In₃PAs₂ (space group C2) by GGA-PBEsol (remark: doubtful: the gap is so narrow that the bands may be crossed or inverted) => calculated direct band gap 0.092 eV; vs expt.: In3PAs2 (alloy, F-43m): band gap 0.7 eV (0 K, transmission edge and photoluminescence)
NaCuO₂ (space group C2/m) by HSEsol => calculated direct band gap 2.839 eV
Al₄N₃P(11-20) surface (space group P3m1), 8.2 Å thin film by DFT-LDA => calculated direct band gap 0.981 eV
SnGe(110) surface (space group F-43m), 4.3 Å film with H-terminated surfaces by GGA-PBEsol => calculated direct band gap 1.811 eV
GeSiO₄(001) surface (space group P2₁/c), 7.0 Å thin film by HSE06@PBE => calculated direct band gap 4.830 eV
MgO by PBE+D3(BJ) => calculated direct band gap 4.801 eV; vs expt.: band gap 7.8 eV
Al₂TeSe (space group R3m), isolated sheet, thickness of 2 layers by vdW-DF-cx => calculated direct band gap 1.880 eV
MoSeTe (space group P6₃mc), isolated sheet, 1-layer slab by GLLB-SC => calculated direct band gap 1.857 eV
Hf2PS2Cl (space group Pm) by rev-vdW-DF2 => calculated direct band gap 0.309 eV
CdGePAs(11-20) surface (space group R3m), 4.1 Å thin film by GGA-PBEsol => calculated direct band gap 1.165 eV
Ga₃PAs₂(100) surface (space group Imm2), 7.9 Å thin film by GGA-PBEsol => calculated direct band gap 1.189 eV
CsRbSnBr6 (space group F-43m) by GGA-PBE => calculated direct band gap 1.384 eV
GaN, thin film exposing the (110) face, ~11 Å thick, outermost Ga replaced by Al by PBE0@PBE => calculated direct band gap 3.758 eV
Cd₃ZnSe₄(11-20) surface (space group P3m1), 8.4 Å thin film by HSE06@PBE => calculated direct band gap 2.504 eV
AgAlO₂(010) surface (space group Pna2₁), 3.4 Å thin film by HSE06@PBE => calculated direct band gap 3.005 eV
Ga₂Al₃Sb₅ (space group Cm) by HSE06@PBE => calculated direct band gap 1.190 eV